Simulation summary

Calculations on ordered In$_{0.4}$Ga$_{0.6}$Sb [I$\bar{4}$m2] with r2SCAN yield a formation energy of -0.22 eV/atom.

Calculations on Li$_3$LuBr$_6$ [R3] with HISS+SOC yield a calculated band gap of 6.14 eV.

Calculations on Ca2Ag8ZnHg [P-6m2] with HSE06 yield a lowest optical phonon at the zone centre (negative if imaginary) of 36.49 cm⁻¹.

With PBEsol, we obtain for ordered MgSiP$_{1.5}$As$_{0.5}$ [C2] a bulk modulus of 72 GPa.

With AK13, we obtain for CaCdF$_4$ [Pmmn] (2/2 superlattice) a calculated band gap of 6.38 eV.

With SG4, we obtain for Ga$_3$NAs$_2$ [P3m1] a lowest optical phonon at the zone centre (negative if imaginary) of 40.92 cm⁻¹.

With vdW-DF2, we obtain for L12 Pt$_3$Cd a formation energy of -0.22 eV/atom.

Calculations on ordered Ga$_{0.8}$Al$_{0.2}$P [Imm2] with r2SCAN+D4 (remark: doubtful: it includes the strain energy of another functional's geometry) yield a formation energy of -0.56 eV/atom.

With HSEsol, we obtain for InGa$_6$As$_5$Sb$_2$ [Imm2] (+2% equibiaxial strain in (001)) a calculated band gap of 0.52 eV.

With PET-MAD-S 1.6+D3(BJ) (machine-learned potential), we obtain for ordered SrS$_{0.25}$Se$_{0.75}$ [Pmmm] a volume of 29.5 Å³/atom.

Calculations on ordered Sc$_{0.5}$Al$_{0.5}$N [P4/mmm] (-1.2% equibiaxial strain in (001)) with PET-MAD-S 1.6 (machine-learned potential) yield a volume of 9.8 Å³/atom.

Calculations on K$_2$AgSb [Cmcm] with HLE17 yield a calculated band gap of 1.78 eV.

With PBEsol, we obtain for Cu$_2$ZnIn$_2$Se$_3$S$_2$ [Cm] a shear modulus (Hill average) of 25.28 GPa, a Young's modulus (Hill average) of 67.46 GPa, a highest zone-centre vibration of the computed cell of 327.0 cm⁻¹, an energy of mixing from Cu2ZnIn2S5 and Cu2ZnIn2Se5 in the Cm structure of 1.335 meV/atom, a Poisson's ratio (Hill average) of 0.334 and a longitudinal speed of sound in a polycrystal of 4.345 km/s.

With HISS, we obtain for Ni$_5$PTe$_2$ [I4/mmm] (at the lattice parameters of Ni$_5$AsTe$_2$) a density of states within about 0.2 eV of the Fermi level of 0.377 states/eV per atom.

With r2SCAN, we obtain for ScCu$_2$InO$_4$ [P$\bar{3}$m1] a calculated band gap of 1.05 eV.

With PBEsol+DMFT, we obtain for Ta$_2$BeCo$_3$ [R$\bar{3}$m] a calculated band gap of 0.00 eV.

Calculations on LaTaO$_4$ [Cmc2$_1$] (-3.6% equibiaxial strain in (010)) with r2SCAN (remark: without LO-TO splitting) yield a highest zone-center phonon frequency of 850 cm-1. As measured, unstrained LaTaO4 (P21/c) has a highest zone-centre phonon of 832 cm⁻¹ (polycrystal, 97.5% dense, infrared reflectivity fit).

With rev-vdW-DF2, we obtain for MnCu8 [I4/mmm] (on the lattice of MnPt8) a calculated band gap of 0.00 eV.

With r2SCAN, we obtain for Hf$_2$ZrWN$_4$ [P3m1] a density of states within about 0.2 eV of the Fermi level of 0.309 states/eV per atom.

With LDA, we obtain for CoSnSi [F$\bar{4}$3m] (remark: without LO-TO splitting) a highest zone-center phonon frequency of 247 cm-1.

Calculations on Ge$_5$C [P2$_1$] (+4.5% axial strain in the [010] direction) with HSE06 (remark: doubtful) yield an energy relative to the unstrained cell of 6.734 meV/atom.

With PBEsol+D3(BJ), we obtain for MgBaB2O5 [C2, #5] (biaxial ε∥ = -1%, (100) plane) a calculated band gap of 4.33 eV.

Calculations on InSeO3F [P21/m] with LDA yield a calculated band gap of 2.79 eV.

Calculations on ordered Mg$_{0.25}$Cd$_{0.5}$Hg$_{0.25}$Se$_{0.25}$Te$_{0.75}$ [Cm] with HSE06 yield a calculated band gap of 1.24 eV.

Calculations on ordered Hf$_{0.5}$Ti$_{0.5}$S$_3$ [Pm] with r2SCAN+D3(BJ) yield a lowest optical phonon at the zone centre (negative if imaginary) of 76.70 cm⁻¹.

With r2SCAN+rVV10, we obtain for Ag2HgSiO4 [I-42m] a formation energy of -1.24 eV/atom.

Calculations on Ba2PdH4 [I4/mmm] with PET-MAD-S 1.6 (machine-learned potential) yield a shear modulus (Hill average) of 10.82 GPa, a Young's modulus (Hill average) of 29.02 GPa, an elastic constant C11 of 72.75 GPa, an elastic constant C12 of 9.90 GPa, an elastic constant C13 of 15.05 GPa and an elastic constant C33 of 50.15 GPa.

With r2SCAN, we obtain for La$_4$NAsSb$_2$ [P2/m] a volume of 29.4 Å³/atom.

Calculations on Ga$_2$S$_2$Se [I4$_1$md] with r2SCAN yield a bulk modulus of 32 GPa.

Calculations on Ag$_2$TeI$_4$ [I4/m] with MACE-MPA-0 (machine-learned potential) yield a lowest optical phonon at the zone centre (negative if imaginary) of 31.97 cm⁻¹.

With PBEsol, we obtain for ordered Ga$_{0.5}$In$_{0.5}$As$_{0.5}$P$_{0.25}$Sb$_{0.25}$ [P2] a calculated band gap of 0.00 eV.

Calculations on MgWO4 [I41/a] with TASK yield a mean electron effective mass of 1.61 m_e.